Computed values

Sb₂SeTe₂ in R3m; HSE06@PBE; calculated bandgap 0.22 eV [observed: Sb2SeTe2 (alloy, R-3m): band gap 0.24 eV (300 K, infrared transmission)]
TiNbCN in I-4m2, neutral C vacancy (next to 2 Nb and 4 Ti), 32-atom cell, from the pure elements; PET-MAD-S 1.6 (machine-learned potential); formation energy E_f 1.17 eV
B2NAs in C2/m, (010) surface, 4.0 Å film; GGA-PBEsol; WF 4.75 eV
Ga2TeSe in R3m, sheet, 2 layers; PET-MAD-S 1.6+D3(BJ) (machine-learned potential); cleavage energy 0.29 J m-2
WMoS2Se2 in Cm, neutral W vacancy, 36-atom cell, from the pure elements; PBE+D3(BJ); formation energy E_f 6.01 eV
ordered In₀.₅Ga₀.₂₅Al₀.₂₅Sb in R3m, (112̄0) surface, 11.4 Å film; revPBE (remark: doubtful: it includes the strain energy of another functional's geometry); surface energy per unit area 0.34 J m-2
Al₅InP₃As₃ in Cm; GGA-PBEsol; volume 22.4 Å³ per atom
ordered Hf₀.₅Ti₀.₅O₂ in P4̄2₁m, Hf_{Ti}× defect, 24-atom cell, from the pure elements; WC (remark: doubtful: it includes the strain energy of another functional's geometry); formation energy E_f -1.07 eV
GaSb, (110) surface, 10.8 Å film; r2SCAN meta-GGA; E_vac − E_VBM 4.70 eV [observed: ionisation energy 4.79 eV (single crystal, (110) face, 1x1 surface)]
YSc₂InN₄ in I4̄m2, V_{N}× defect (next to 1 In, 3 Sc and 2 Y), 32-atom cell, from the pure elements; PET-OMat-S+D3(BJ) (machine-learned potential); formation energy E_f 3.09 eV
ZrN in P63/mmc, neutral H interstitial, 36-atom cell; GGA-PBE; DOS within ~0.4 eV of EF 0.261 states/eV per atom
CeNi₂GaAs in I4mm; r2SCAN meta-GGA (remark: doubtful: it includes the strain energy of another functional's geometry); E_f -0.73 eV atom⁻¹
ordered Ge₁.₅Si₁.₅N₄ in Pm; HSE06@PBE; calculated bandgap 4.86 eV
GeTiO₄ in Pmmm; GGA-PBEsol; G_Hill 118.9 GPa; Hill-averaged Young's modulus 303.3 GPa
RhPt in P4/mmm; r²SCAN+SOC; DOS within ~0.2 eV of EF 1.611 states/eV per atom
Hf₃ZrTi₂N₆ in C2/m, (100) surface, 14.1 Å film; r2SCAN meta-GGA; mean NN distance 2.151 angstrom; distance between the top and bottom atomic planes of the slab 12.50 angstrom; min. internuclear distance 2.069 angstrom
Ti₆CN₅ in C2/m; PET-OMat-S (machine-learned potential); volume 9.7 Å³ per atom
CdTe, (110) surface, 7.0 Å film; GGA-PBEsol; E_vac − E_VBM 5.24 eV [observed: ionisation energy 5.78 eV ((110) face)]
SiO₂, (110) film, about 12 Å thick; r2SCAN meta-GGA; electron affinity (EA) 3.69 eV
KEuAu₂Al₂ in Cm, (010) surface, 9.7 Å film; GGA-PBE; maximum site-projected spin moment 6.842 Bohr magnetons
ordered In₀.₅Ga₀.₅Bi in P4̄m2; DFT-LDA; unit cell dimension a 4.685 angstrom; lattice parameter c 4.901 angstrom; mass density 9.301 g/cm3; mean NN distance 3.006 angstrom; min. internuclear distance 3.006 angstrom
CoSBr in Pmmn, sheet, 4 layers; GGA-PBE; DOS within ~0.2 eV of EF 0.295 states/eV per atom
In₂AlAs₂Sb in P3m1, (112̄0) surface, 6.5 Å film; r2SCAN meta-GGA; surface energy per unit area 0.54 J m-2
WMo2S3Se3 in Cm; PBE+D3(BJ); unit cell dimension a 12.54 angstrom; unit cell dimension b 3.216 angstrom; lattice parameter c 9.695 angstrom; mass density 7.060 g/cm3; mean NN distance 2.443 angstrom; β (conventional cell) 121.5 °